According to DFT (r2SCAN), ThPa3As [I4/mmm] has a volume of 24.9 Å³ per atom.
At the DFT (LDA) level, thortveitite-type yttrium disilicate shows a volume of 12.6 Å³ per atom. When it is measured, the volume is 12.91 Å³/atom (100 K, diffraction).